DFT results

compound	space group	system	experiment	functional	remark	result
Y3CI4	P2_1/m	-	-	r²SCAN+rVV10	-	spin polarization of the current (negative for minority spin) 0.0 %; rms Fermi velocity 3.23 10⁵ m/s; ωp,min over all directions 0.48 eV; ρλ product 61.1 10⁻¹⁶ Ω m²; best-axis ρλ product 22.2 10⁻¹⁶ Ω m²; highest ρλ among the transport axes 510.3 10⁻¹⁶ Ω m²
TiNbS6	Pm	-	-	HSE06	-	calculated electronic band gap 0.67 eV
Sc3TaC2	R-3m	-	-	r²SCAN, for the best-conducting or the mean polarisation	above a zero of ε1 at 1.08 eV that is too damped to count	lowest plasmon energy (best-conducting or mean polarization) 16.35 eV
ordered Hf0.5Ti0.5C	R-3m	-	-	r2SCAN	-	ρ(300 K) 13.8 micro-ohm cm
UTiNb2O10	Fddd	-	-	HSE06	-	calculated lowest direct bandgap 4.21 eV
Ca5MgP4	Pm	-	-	r²SCAN+rVV10	without LO-TO splitting	highest-frequency Γ mode without LO–TO splitting 370 1/cm
TeI3Br	Immm	-	-	optB86b-vdW	-	ΔEf -0.09 eV/atom
NaVO3	Pc	-	NaVO3 (C2/c): band gap 3.1 eV (powder, 295 K, diffuse reflectance)	HSE06	-	calculated electronic band gap 2.78 eV
Zr3In	Pm-3m	-	-	PBEsol with the coupling to phonons	-	Sommerfeld constant γ 8.32 mJ/(mol K²)
Li2FeInO4	Amm2	-	-	r2SCAN	-	mean atomic volume 11.8 Å³ per atom
AlSbI5	C2	no spin	-	r²SCAN+D4	-	mean atomic volume 45.1 Å³ per atom
Nb3AuB4	P-6m2	-	-	r2SCAN	-	crystallographic density Dx 9.34 g/cm^3; E_compound − E_competing phases 97 meV atom⁻¹; electronic density of states at the Fermi level N(EF) 0.47 per eV per atom
AlSeCl	P2_1/c	-	-	r²SCAN+rVV10	-	mean atomic volume 25.8 Å³ per atom
ordered Mg0.6Zn0.4O	I4/mmm	-	-	an optimally tuned hybrid (PBE-based)	-	tuned short-range exact-exchange mixing parameter 32.3 %; spread Ω of the Wannier function used in the optimal tuning 0.90 Å²
Bi2S3	R-3m	temperature: 300, bands: hse06, carriers: electrons, doping: 19	Bi2S3 (Pnma): electron mobility 200 cm²/(V s) (298 K)	AMSET (r²SCAN's bands fitted to HSE06's, with spin-orbit coupling)	-	electron mobility at 300 K (AMSET) 141 cm²/Vs; AMSET electron mobility along the second-best axis at 300 K 197 cm²/Vs; relative contribution of polar optical phonons to electron scattering in the pure crystal at 300 K 97 %; 1/τ_POP (electrons, pure crystal, 300 K) 49.6 per ps; electrical conductivity σ calculated with AMSET for 10¹⁹ cm⁻³ electron doping at 300 K 307 S/cm; S (AMSET, ne = 10¹⁹ cm⁻³, T = 300 K) -139 μV K⁻¹
BaSb2O6	P-31m	-	-	DD-r²SCANH with spin-orbit coupling	-	calculated electronic band gap 6.47 eV
V2O5	Cc	-	V2O5 (Pmmn): cohesive energy 5.6292 eV per atom (0 K); V2O5 (orthorhombic, Pmmn): density 3.36 g/cm³	r2SCAN	-	crystallographic density Dx 3.20 g/cm^3; E_compound − E_competing phases 13 meV atom⁻¹; E_coh 5.83 eV/atom
Cs3MgI4Br	I4/mcm	-	-	r²SCAN+rVV10	-	shear modulus G 6.9 GPa; elastic modulus 17.3 GPa
Th2N2ClF	R3m	-	-	r2SCAN	-	crystallographic density Dx 7.98 g/cm^3; E_coh 6.69 eV/atom
NaRe3O9	P4/mmm	-	-	r2SCAN	-	mean atomic volume 12.4 Å³ per atom
BiPdTe	P-3m1	-	BiPdTe (P213): superconducting temperature 1.2 K	anisotropic Eliashberg theory in PBEsol	-	anisotropic Eliashberg Tc 1.3 K
RhH2	P4/nmm	-	-	the learned potential PET-MAD, at its own relaxed structure and not DFT's	-	volume V after geometry optimisation with a machine-learned force field 6.42 Å³ per atom; E_f (MLIP energies, MLIP-relaxed geometries) 0.130 eV/atom; machine-learned force field energy above the hull of competing phases at MLFF-optimised geometries 130 meV atom⁻¹
Na3VO4	Pmn2_1	-	-	G₀W₀@r²SCAN	-	smallest vertical quasi-particle gap at the G₀W₀ level with an r²SCAN reference 7.09 eV; G₀W₀/r²SCAN gap difference Eg(direct) − Eg(fundamental) 0.05 eV
CaEr2Hg6	P6/mmm	-	-	r2SCAN	-	ΔEf -0.48 eV/atom
NaFeAs	P4/nmm	-	-	r2SCAN	-	total magnetic moment per atom 0.00 μ_B/atom
MoIn5Se2	P-3m1	-	-	r²SCAN+rVV10	-	spin polarization of the current (negative for minority spin) 0.0 %; rms Fermi velocity 9.95 10⁵ m/s; ωp,min over all directions 0.63 eV; ρλ product 19.2 10⁻¹⁶ Ω m²; best-axis ρλ product 12.9 10⁻¹⁶ Ω m²; highest ρλ among the transport axes 536.8 10⁻¹⁶ Ω m²
AgI2	R-3m	-	-	r²SCAN+rVV10	-	mean atomic volume 39.7 Å³ per atom
Sn2Re6Se11	R-3c	temperature: 300	-	self-consistent phonons (a learned potential corrected by r²SCAN, on DFT's structure as the potential relaxed it when warm)	-	SCPH lowest static phonon frequency of the superlattice at 300 K with an interatomic potential corrected to the r2SCAN level 9 1/cm; lowest static phonon frequency among unit-cell-doubling modes at 300 K from SCPH using an r²SCAN-corrected interatomic potential 9 1/cm; static-limit frequency of the softest q = 0 optical phonon at 300 K from SCPH with a machine-learned force field corrected to r²SCAN 16 1/cm; static frequency of the lowest zone-center optical phonon, if polar, at 300 K (SCPH, r2SCAN-corrected potential) 16 1/cm; anharmonicity measure σ at 300 K from SCPH with an r2SCAN-corrected potential 0.19; SCPH volume V at T = 300 K with an interatomic potential corrected to the r2SCAN level 23.05 Å³ per atom
BOF	Pca2_1	-	-	HSE06	-	calculated lowest direct bandgap 11.19 eV
Sr2Pd2Zn	Immm	-	-	r2SCAN	-	mean atomic volume 24.0 Å³ per atom
AgHgVO4	C2	-	-	r²SCAN+rVV10	-	ΔEf -1.45 eV/atom
KNaTeS2	Cmc2_1	-	-	r²SCAN+rVV10	-	ΔEf -0.89 eV/atom